Simulation summary

Cs4Ca2Cl4IBr3 (Amm2), -0.5% strain applied along the [010] axis; PET-MAD-S 1.6 (machine-learned potential); volume: 39 Å³/atom
CaCdOS (P6_3mc), +1% strain applied along the [0001] axis; SCAN; volume: 20 Å³/atom
Co4RhAl5 (P4/mmm); MACE-MPA-0 (machine-learned potential); volume: 12 Å³/atom
C4N5S3 (P-1); optPBE-vdW; volume: 14 Å³/atom; vs expt.: volume = 14.26 Å³/atom (293 K, diffraction)
Ti2Ag3 (P4/nmm); PET-OMat-S (machine-learned potential); volume: 17 Å³/atom
BiTaSe4 (C2/m); rev-vdW-DF2; volume: 26 Å³/atom
Tl3SeO3F3 (R3m); DFT-LDA; volume: 16 Å³/atom
LaNi (P63/mmc); DFT-LDA; volume: 21 Å³/atom